Computed values

Q: What does DFT (PBEsol) give for beryllium selenate (space group No. 82) (fixed BeSO4 cell)?
A: The mean distance to the nearest neighbour is 1.622 Å.

Q: What does DFT-LDA give for MnIn4 (space group Im-3m)?
A: The volume is 21.9 Å³ per atom.

Task: estimate the DFT (PBEsol) result for Ga5AlP6 (space group No. 8) (ε_biax = +2% in the (001) plane).
Answer: longest distance from Ga to its first shell of neighbours 2.389 Å and strain normal to the (001) plane -0.922 %

Task: estimate the DFT (PBE) result for cobaltous chromate (space group No. 63) (ε_biax = +2.4% in the (010) plane) (remark: doubtful).
Answer: longest distance from Cr to its first shell of neighbours 1.775 Å and strain normal to the (010) plane -6.517 %

Task: estimate the r2SCAN meta-GGA result for ordered Ta1.5Nb0.5O5 (space group No. 6) (ε_biax = +3.6% in the (001) plane) (remark: doubtful).
Answer: hole mass (harmonic mean over directions) 5.143 m_e

Q: What does DFT (PBE) give for Sc2CoGe2 (space group C2/m)?
A: The largest spin moment on one atom is 0.000 μB.

Task: estimate the DFT-LDA result for ordered AlTe0.25Se0.5S0.25 (space group No. 156).
Answer: volume 24.7 Å³ per atom

As measured, unstrained AlCu (body-centered orthorhombic) has a band gap of 0 eV (metallic, no gap).
Q: What does vdW-DF2 give for AlCu (space group No. 187) (ε_biax = +1.6% in the (0001) plane)?
A: The computed band gap is 0.00 eV.

Measurements on LaIn3 (Pm-3m) find a = 4.732 Å.
Q: What does DFT (PBE) give for LaIn3 (space group Pm-3m)?
A: The lattice constant a is 4.794 Å, the density is 7.283 g/cm³ and the mean distance to the nearest neighbour is 3.390 Å.

Q: What does DFT (PBEsol) give for ordered Mg0.5Zn0.5Sn0.5Ge0.5O3 (space group No. 146) (at 4 gigapascals)?
A: The change in volume is -2.357 %.

Q: What does PBE+D3 give for ordered Sn1.5Ge1.5As4 (space group No. 146)?
A: The formation energy is 0.14 eV per atom.

Experimentally, unstrained AlSb (cubic) has a smallest direct gap of 2.3 eV (4.2 K, at the Γ point).
Task: estimate the PBE0 result for wurtzite AlSb (space group P63mc) (+0.75% biaxial strain in the (0001) plane).
Answer: computed smallest direct gap 2.131 eV

Q: What does DFT (PBEsol) give for TaWN2 (space group P4/mmm) (remark: doubtful)?
A: The mean Fermi velocity is 6.696 10⁵ m/s.

Q: What does DFT (PBEsol) give for Ca2H3AsO6 (space group No. 189) (remark: doubtful: two programs disagree under PBEsol)?
A: The hole mass (harmonic mean over directions) is 0.810 m_e and the elastic constant C44 is -64.11 GPa.

Task: estimate the AM05 result for HfTaV4 (space group R-3m) (remark: doubtful: it includes the strain energy of another functional's geometry).
Answer: formation energy -0.02 eV per atom

Experimentally, CuZn (Pm-3m) has a formation enthalpy of -23 kJ/mol.
Q: What does SCAN give for beta-brass (CuZn) (remark: doubtful: it includes the strain energy of another functional's geometry)?
A: The formation energy is -0.10 eV per atom.

Task: estimate the DFT (PBE) result for cubic indium monoarsenide (space group No. 216) (under uniaxial strain of +1.5% in the [111] direction, other dimensions fixed).
Answer: energy relative to the unstrained cell 1.837 meV/atom and uniaxial stress, positive in tension 1.349 GPa

Experimentally, Co (Fm-3m) has a density of 8.8 g/cm³ (fcc, 298 K).
Task: estimate the DFT (PBEsol) result for fcc cobalt metal (remark: doubtful).
Answer: density 9.319 g/cm³

Q: What does PET-OMat-S (machine-learned potential) give for Zr3Ta3In4 (space group No. 38)?
A: The lowest optical phonon at the zone centre (negative if imaginary) is 50.24 cm⁻¹.

Task: estimate the DFT (PBE) result for ZrTi2Cr2N5 (space group No. 160) (+1% uniaxial deformation along [0001]).
Answer: mean transverse strain -0.254 %

Q: What does MACE-MPA-0 (machine-learned potential) give for Ta8C3N5 (space group No. 47) (Pmmm configuration, 54% heteroatomic pairs)?
A: The volume is 11.0 Å³ per atom.

Q: What does vdW-DF-cx give for PdNiGe2 (space group No. 11)?
A: The density of states within about 0.2 eV of the Fermi level is 0.354 states/eV per atom.

Task: estimate the DFT (PBEsol) result for InAl2N3 (space group No. 36).
Answer: density 4.895 g/cm³, mean distance to the nearest neighbour 1.940 Å, lattice constant a 9.766 Å, lattice constant b 5.616 Å, lattice constant c 5.215 Å and mean distance from the In site to its 4 nearest neighbours 2.160 Å

Q: What does PET-MAD-S 1.6 (machine-learned potential) give for ordered Hf0.25Zr0.75N (space group No. 166)?
A: The lowest optical phonon at the zone centre (negative if imaginary) is 100.2 cm⁻¹.